DFT results

As measured, HfO2 (P21/c) has a volume of 11.53 Å³/atom (diffraction). With r2SCAN, we obtain for rutile HfO2 (space group P4_2/mnm) a V/N of 12.6 Å3/atom.